InSbSe3 [R3m, No. 160] by HSE06 → theoretical band gap 0.9 eV; vs measured: InSbSe3 (Pnma): band gap 0.92 eV (optical measurement)
Na3CoC3O3 [P-62m, No. 189] by HSE06 → theoretical band gap 1.5 eV